formula	symmetry	case	experiment	functional	remark	result
rhombohedral CdAlSbSe	No. 160	-	-	DFT-r2SCAN	-	lowest zone-centre optic mode frequency (negative when imaginary) 44.63 1/cm
Ga2SbSe	P4/mmm	-	-	DFT (LDA)	-	DOS near E$_{F}$ (about ±0.2 eV) 0.331 states/eV per atom
tetragonal VWAl	No. 107	-	-	DFT-r2SCAN	-	average volume per atom 14.7 Å³/atom
rhombohedral Pb$_{4}$SSe$_{2}$Te	No. 160	-	-	MS1	-	theoretical lowest direct bandgap 0.629 eV
trigonal MgCdZnO$_{3}$	No. 164	uniaxial strain ∥ [0001]: -2%	-	DFT-r2SCAN	without LO-TO splitting	top zone-centre optical mode 616 1/cm
rutile tin dioxide	-	-	-	DFT-r2SCAN	-	lowest zone-centre optic mode frequency (negative when imaginary) 118.4 1/cm
Ba3Lu2O7	I4/mmm	+2% biaxial strain in the (110) plane	-	MACE-MPA-0 (machine-learned potential)	-	lowest zone-centre optic mode frequency (negative when imaginary) 35.67 1/cm
CaMg2Zn3	P4/mmm	-	-	DFT-HSE06	-	lowest zone-centre optic mode frequency (negative when imaginary) 86.16 1/cm
orthorhombic Ba$_{3}$La	No. 65	-	-	DFT-r2SCAN	without LO-TO splitting	top zone-centre optical mode 75 1/cm
tetragonal RbNa$_{2}$TeH	No. 123	-	-	WC	-	theoretical lowest direct bandgap 2.278 eV
Ga4Se3S5	P1	+2.4% biaxial strain in the (001) plane, other dimensions held	-	DFT-HSE06	-	theoretical lowest direct bandgap 1.892 eV
cubic cuprous oxide	No. 224	P = 4 GPa	Cu2O (cuprite, Pn-3m) at ambient pressure: band gap = 2.17 eV (single crystal, 1.2 K, optical absorption)	DFT-HSE06	-	theoretical lowest direct bandgap 2.056 eV
MgSiO3 post-perovskite	Cmcm	-	MgSiO3 (enstatite, Pbca): band gap = 8.8 eV (300 K, normal-incidence specular reflectance)	DFT-HSE06	-	theoretical lowest direct bandgap 7.099 eV
Li6AsO5I	F-43m	-	-	SevenNet-l3i5 (machine-learned potential)	-	ΔH$_{f}$ -1.79 eV atom⁻¹
NbZr3Ti2N6	P-3m1	-	-	DFT-r2SCAN	-	average volume per atom 11.0 Å³/atom
rhombohedral Nb$_{2}$V$_{3}$Fe	No. 166	under biaxial strain of +1.5% in the (0001) plane	-	DFT-PBEsol	-	theoretical band gap 0.00 eV
orthorhombic CaLaAuNi	No. 38	using the CaLaIrNi cell parameters	-	optB88-vdW	-	DOS near E$_{F}$ (about ±0.2 eV) 0.756 states/eV per atom; mean magnitude of the group velocity on the Fermi surface 3.541 10⁵ m/s
hexagonal Sc$_{3}$Pd$_{2}$Zn$_{3}$	No. 189	-	-	TM	-	theoretical band gap 0.00 eV
ScRhPtIn	I-4m2	-	-	DFT-HSE06	-	theoretical band gap 0.00 eV
MgHfO3	Cmcm	-	-	DFT (LDA)	doubtful: it includes the strain energy of another functional's geometry	ΔH$_{f}$ -3.35 eV atom⁻¹
monoclinic K$_{2}$ScSbTe$_{3}$S	No. 6	uniaxial strain ∥ [001]: +2.4%	-	DFT-r2SCAN	-	lowest zone-centre optic mode frequency (negative when imaginary) 50.33 1/cm; mean clamped-ion dielectric constant 8.237; static refractive index n(0) averaged over directions 2.870
YHfNO2	I212121	-	-	DFT-r2SCAN	-	directional harmonic mean hole mass ⟨1/m$_{h}$*⟩⁻¹ 1.027 m₀
hexagonal Cd$_{2}$Al	No. 189	-	-	rev-vdW-DF2	-	ΔH$_{f}$ 0.13 eV atom⁻¹
trigonal Hf$_{3}$PtS$_{3}$Se$_{5}$	No. 156	under biaxial strain of +2% in the (0001) plane	-	r2SCAN+rVV10	-	cell parameter a 3.761 Å; unit-cell parameter c 23.31 Å; ρ$_{calc}$ 7.105 g/cm³; mean distance to the closest neighbouring atom 2.586 Å; minimum first-shell distance around Se 2.508 Å; maximum distance from Se to its first-shell neighbors 2.686 Å
Ag2GeS2Se	Cmc21	-	-	DFT-PBEsol	-	bulk modulus 61 GPa
rhombohedral BaAgCuZn	No. 160	-	-	DFT-PBEsol	-	lowest zone-centre optic mode frequency (negative when imaginary) 54.80 1/cm; phonon-induced electrical resistivity parallel to the basal plane at 300 K 18.24 μΩ-cm; c-axis electron-phonon resistivity at 300 K 53.11 μΩ-cm; electron-phonon coupling parameter 0.496; electron MFP at 300 K 6.327 nm
rhombohedral Al$_{5}$As$_{3}$P$_{2}$	No. 160	-	-	WC	-	CBM effective mass 0.31 m₀
tetragonal KBiHf$_{2}$O$_{6}$	No. 99	-	-	DFT-r2SCAN	doubtful	ΔH$_{f}$ -2.86 eV atom⁻¹
monoclinic ZrHf$_{2}$O$_{6}$	No. 8	-	-	DFT-r2SCAN	-	ρ$_{calc}$ 7.686 g/cm³; mean distance to the closest neighbouring atom 2.009 Å; cell parameter a 10.52 Å; b 3.790 Å; unit-cell parameter c 6.767 Å; β angle of the conventional unit cell 119.4 °
Cu2BiAlOSe3	P1	-	-	DFT-PBEsol	doubtful: it relaxed to a cell whose proportions differ from the given one's by over 8%	CBM effective mass 0.30 m₀
hexagonal Sc$_{3}$ZnN	No. 176	-	-	DFT-HSE06	-	theoretical band gap 0.00 eV
LaCo2Ge2	I4/mmm	-	-	MS-PBEl	-	DOS near E$_{F}$ (about ±0.4 eV) 0.690 states/eV per atom